compound & space group & system & method & result & lab value \\
\hline
SnMgO₂ & #99 & at 2 gigapascals & PBE+D3(BJ) & a 3.841 Å; c 4.305 Å; calculated density 4.575 g/cm³; average nearest-neighbor distance 2.049 Å; average distance from the Mg site to its 4 nearest neighbors 1.997 Å & - \\
ZnCd₄Mg₂Se₇ & #160 & +2% axial strain in the [0001] direction & PBEsol & a 4.203 Å; c 74.06 Å; calculated density 4.909 g/cm³; average nearest-neighbor distance 2.575 Å; minimum distance from Zn to its nearest neighbors 2.455 Å; longest Zn–neighbour distance in the first coordination sphere 2.533 Å & - \\
clinopyroxene CoCaSi₂O₆ & - & in the ferromagnetic phase & r2SCAN & a 9.873 Å; lattice constant b 8.910 Å; c 5.188 Å; calculated density 3.791 g/cm³; average nearest-neighbor distance 1.730 Å; β angle of the conventional unit cell 105.4 deg & CoCaSi2O6 (C2/c): a = 9.806, b = 8.952, c = 5.245 Å (powder X-ray diffraction, on the paper's own axes) \\
NbTaLi₂O₆ & #148 & at 9 gigapascals & PBE & a 5.102 Å; c 13.66 Å; calculated density 6.208 g/cm³; average nearest-neighbor distance 1.938 Å; minimum distance from Li to its nearest neighbors 1.928 Å; longest Li–neighbour distance in the first coordination sphere 1.928 Å & - \\